Computed values

When Au2Bi in Fd-3m is calculated with DFT (PBE), the lattice constant a is 8.076 Å. Measurements on Au2Bi (Fd-3m) find a = 7.942 Å (C15 (MgCu2 type)). We ran DFT (PBEsol) on a neutral Cd vacancy (VCd) in beta′-AgCd (32 atoms/cell) and found that its density of states within about 0.4 eV of the Fermi level is 0.281 states/eV per atom. When a neutral Si antisite on the Sn site (SiSn) in SnSi₂Ge₃ in Imm2, No. 44 (30-site supercell, all Δμ = 0 relative to the elemental phases) is calculated with SevenNet-l3i5 (machine-learned potential), the defect formation energy is -0.08 eV. When BaMg4Y in P-6m2 is calculated with PET-MAD-S 1.6 (machine-learned potential), the elastic constant C44 is 17.92 GPa and the highest zone-centre vibration of the computed cell is 267.5 cm⁻¹. We ran DFT (r2SCAN) on a neutral Zn vacancy (VZn) (site 1 of 4) in Zn₄Si₃GeN₈ in P1, No. 1 (32 atoms/cell) (remark: doubtful) and found that its largest spin moment on one atom is 0.490 μB. We ran DFT (PBE) on the (100) surface plane of Cd₅S₂Se₂Te in I4̄m2, No. 119 (t_film = 4.3 Å) and found that its ionization potential is 5.36 eV. When ScGa2Al3N6 in P1 is calculated with MACE-MPA-0 (machine-learned potential), the volume is 11.6 Å³ per atom. We ran DFT (r2SCAN) on the (001) surface of AgReO4 in I41/a (11.3 Å film) and found that its mean distance to the nearest neighbour is 1.875 Å, its distance between the film's outermost nuclei is 10.73 Å and its shortest distance between two atoms is 1.734 Å. When MnS2 in Fd-3m is calculated with DFT-LDA, the net moment is 0.96 μB per atom. We ran DFT (PBE) on the (112̄0) surface plane of Zr₂PtNiSn₂ in R3m, No. 160 (t_film = 8.9 Å) and found that its surface energy is 1.74 J/m². When the (010) surface plane of Mg₃Zn₂O₅ in Immm, No. 71 (t_film = 8.6 Å) is calculated with PBE+D3(BJ) (remark: doubtful: it includes the strain energy of another functional's geometry), the surface energy is 1.22 J/m². We ran rev-vdW-DF2 on CsCl-type OsZr and found that its density of states within about 0.4 eV of the Fermi level is 0.233 states/eV per atom. When a (112̄0)-oriented film of KO₃Br (≈12 Å thick, O → S substitution at the outermost O sites) is calculated with PBEsol+D3, the ionization potential is 6.17 eV. We ran DFT (PBE) on a neutral Al vacancy (VAl) in beta-AlH₃ (64 atoms/cell) and found that its largest spin moment on one atom is 0.033 μB. We ran DFT (PBEsol) on Pd₄Al₃Ge in R3, No. 146 and found that its lattice constant a is 6.901 Å, its lattice constant c is 8.398 Å, its density is 8.332 g/cm³, its mean distance to the nearest neighbour is 2.554 Å and its mean distance from Pd to its 7 nearest neighbours is 2.608 Å. We ran DFT (PBEsol) on a neutral Ge vacancy (5-fold site) in Hf3Ge3N8 in Imm2 (28-atom cell, from the pure elements) and found that its defect formation energy is 3.46 eV. We ran AM05 on LuInAl₂O₆ in R3, No. 146 (remark: doubtful) and found that its hole mass (harmonic mean over directions) is 2.071 m_e. When SrCa in Pmma is calculated with DFT (r2SCAN), the calculated band gap is 0.00 eV. When a neutral La vacancy in rock-salt LaSe in Fm-3m (32-atom cell) is calculated with DFT-LDA, the mean outward shift of the defect site's first shell of neighbours is -0.035 Å and the largest shift of a host atom is 0.035 Å. We ran PBE0@PBE on a sheet of 2H-SnS2 in P-3m1 (1 layer) and found that its ionization potential is 7.69 eV. Measurements on SnS2 (P-3m1) find an ionisation energy of 6.44 eV (single crystal, 300 K, slight surface contamination, possible band bending, XPS). We ran DFT (PBEsol) on the (112̄0) surface plane of CdZn₄S₅ in R3m, No. 160 (t_film = 3.8 Å) and found that its electron affinity is 3.50 eV. We ran DFT (r2SCAN) on Ta₂O₅ in Pbam, No. 55 and found that its volume is 17.3 Å³ per atom. When Ta2O5 (Pmmm) is measured, the volume is 12.73 Å³/atom (diffraction). We ran PET-OMat-S (machine-learned potential) on the (010) surface plane of Fe₃Co₂ in Fmmm, No. 69 (t_film = 7.9 Å) and found that its surface energy is 2.35 J/m². When a neutral Lu vacancy (VLu) (site 2 of 2) in Lu₂TaNbO₈ in P2, No. 3 (24 atoms/cell) is calculated with DFT (PBEsol) (remark: doubtful: the cell isn't fully relaxed), the calculated widest gap near the Fermi level is 2.794 eV and the calculated gap between filled and empty levels is 0.000 eV.